Simulation summary

triiron phosphide (I4̄) | rev-vdW-DF2 | formation enthalpy -0.36 eV/atom [experimental value: formation enthalpy = -39 kcal/mol (298 K)]
gadolinium cuprate (I4/mmm) | r2SCAN+D3 | formation enthalpy -2.91 eV/atom
B1 tantalum carbide | HSE06 hybrid DFT | formation enthalpy -0.70 eV/atom [experimental value: formation enthalpy = -142.7 kJ/mol, or -0.7395 eV/atom (cubic, 298 K)]
Mg₇Si₄O₁₄(OH)₂ (C2) | PBE+D3 | formation enthalpy -2.68 eV/atom
langbeinite-type thallium cadmium sulfate | r2SCAN+rVV10 | formation enthalpy -1.52 eV/atom
farringtonite Mg3(PO4)2 (P21/c) | RPBE | formation enthalpy -2.47 eV/atom [experimental value: formation enthalpy = -3780.7 kJ/mol, or -3.0141 eV/atom (farringtonite, 298 K)]
millerite (nickel(II) sulfide) | OFR2 | formation enthalpy -0.44 eV/atom [experimental value: formation enthalpy = -82 kJ/mol, or -0.425 eV/atom (millerite, 298.15 K)]
CsCl-type RhGa | BEEF-vdW, with its ensemble's spread | formation enthalpy -0.66 eV/atom [experimental value: formation enthalpy = -146 kJ/mol, or -0.759 eV per atom (give or take 0.024, by direct synthesis calorimetry)]
zirconium trichloride (P6₃/mcm) | optB88-vdW | formation enthalpy -2.02 eV/atom [experimental value: ZrCl3 (phase not stated): formation enthalpy = -171 kcal/mol (298 K)]
D022 NbAl3 (I4/mmm), on the r2SCAN structure | RPA | formation enthalpy -0.46 eV/atom
gallium arsenide | RPBE | formation enthalpy -0.33 eV/atom [experimental value: formation enthalpy = -0.368 eV/atom (298 K)]
Ca3Al2Si3O12 (Ia-3d) | r2SCAN+D4 | formation enthalpy -3.36 eV/atom [experimental value: formation enthalpy = -6642.9 kJ/mol (grossular, 298 K)]
alpha-lanthanum dicarbide | DFT (PBE) | formation enthalpy -0.16 eV/atom [experimental value: formation enthalpy = -17 kcal/mol (298 K)]
CuSiO₃·H₂O dioptase | MS2 | formation enthalpy -1.57 eV/atom [experimental value: formation enthalpy = -324.8 kcal/mol for CuSiO3(H2O) (dioptase)]
Fe₃Al₂Si₃O₁₂ garnet | r2SCAN+U | formation enthalpy -2.71 eV/atom [experimental value: formation enthalpy = -5265.5 kJ/mol (almandine, 298 K, assessed for consistency with phase equilibria)]
Ir2S3 (Pbcn) | HSE06, corrected for spin-orbit coupling | formation enthalpy -0.57 eV/atom [experimental value: formation enthalpy = -240 kJ/mol, or -0.49 eV/atom (298 K, thermochemical tables)]
C40 TaSi2 (P6422) | BEEF-vdW | formation enthalpy -0.45 eV/atom [experimental value: formation enthalpy = -28 kcal/mol (298 K)]
cubic scandium nitride | PBE0 | formation enthalpy -2.08 eV/atom [experimental value: formation enthalpy = -75 kcal/mol (298 K)]
alpha-manganese arsenide | r2SCAN+rVV10 | formation enthalpy -0.46 eV/atom [experimental value: formation enthalpy = -13.7 kcal/mol (298 K)]
sulvanite-type copper niobium selenide | DFT-LDA | formation enthalpy -0.47 eV/atom
Ag₅SbS₄ (Cmc2₁) | r2SCAN meta-GGA | formation enthalpy -0.18 eV/atom
C15 ZrCo₂ (Fd3̄m) | DFT (PBE) | formation enthalpy -0.33 eV/atom [experimental value: formation enthalpy = -107 kJ/mol (298 K, direct synthesis calorimetry)]
Bi₂Hg₃S₂Cl₈ (C2/m) | r2SCANh | formation enthalpy -0.89 eV/atom
Cs₂AgF₄ (Cmce) | rVV10 | formation enthalpy -2.26 eV/atom
Zr₂Ag (I4/mmm) | HSE06 hybrid DFT | formation enthalpy -0.11 eV/atom
CsErZnSe₃ (Cmcm) | PBE+D3 | formation enthalpy -1.42 eV/atom
antiferroelectric orthorhombic lead hafnate | B3LYP | formation enthalpy -2.74 eV/atom
nickel(II) sulfate (Cmcm) | B3LYP | formation enthalpy -1.43 eV/atom [experimental value: formation enthalpy = -213.6 kcal/mol (298 K, dissociation pressure)]
lanthanum oxytelluride (I4/mmm) | r2SCAN+D4 | formation enthalpy -3.34 eV/atom
α-iron tetraphosphide (P2₁/c) | DFT-LDA | formation enthalpy -0.51 eV/atom
calcite-type vanadium borate (R3̄c) | DFT (PBE) | formation enthalpy -2.30 eV/atom
Cs₂Hg₆S₇ (P4₂nm) | revPBE | formation enthalpy -0.31 eV/atom